crystal  symmetry  system  experiment  method  volume [Å³ per atom]
ordered SrS₀.₈Se₀.₂  C2/m, #12  -  -  PET-OMat-S (machine-learned potential)  28.5
Zr₂TiNbN₄  P3m1, #156  -  -  vdW-DF3-opt2  11.0
NiAgBi₂  P3̄m1, #164  -  -  r²SCAN+rVV10  22.2
SrNi₂In₃  P6/mmm, #191  -  -  MS0  20.9
BeTe  P4₂/mnm, #136  -  -  PBEsol  23.1
ZrSn₂S₄Se₂  P3m1, #156  +3% uniaxial strain along [11-20]  -  HSE06+D3(BJ)  22.8
AsSBr  P1̄, #2  at 2 GPa  -  PET-OMat-S+D3(BJ) (machine-learned potential)  23.2
Mg₄P₆Sb₁₂S  I4̄3m, #217  -  -  MACE-MPA-0 (machine-learned potential)  32.3
AlBN₂  Pm, #6  +0.75% biaxial strain in the (100) plane  -  LDA  9.3
LaSc₅O₉  Cm, #8  -2.4% uniaxial strain along [010]  -  PBEsol  11.7
TlInZnSiTe₄  I222, #23  +1.5% uniaxial strain along [100]  -  BEEF-vdW  32.9
delafossite AgInO2  R-3m  -  volume = 14.63 Å³/atom (diffraction)  HSE06  14.8